DFT results

- SiO2 (space group No. 139), uniaxial [100] strain of -1%: non-SCC DFTB (tight binding) ΔE vs. the undeformed cell 0.141 meV atom⁻¹, axial stress under uniaxial loading (tensile positive) -0.246 GPa
- Li2PdO2 (space group No. 71), uniaxial [010] strain of -2.25%: GGA-PBEsol length of lattice vector a 2.992 Å, lattice constant b 3.691 Å, cell length c 9.145 Å, volumetric mass density 5.007 g/cm3, ⟨d_NN⟩ 1.923 Å, minimum distance from Li to its nearest neighbors 1.897 Å [experiment: Li2PdO2 (Immm): a = 2.975, b = 3.74, c = 9.354 Å (diffraction, on the paper's own axes); unstrained Li2PdO2 (Li2CuO2 type, Immm): density 4.85 g/cm³ (single crystal, X-ray density, single-crystal X-ray diffraction)]
- BeZnSeTe (space group P3m1), +1.5% biaxial strain in the (0001) plane: GLLB-SC m_h* (harmonic average over directions) 0.328 m_e
- BaPbTi2O6 (space group No. 225): PBE+rVV10L theoretical electronic band gap 1.86 eV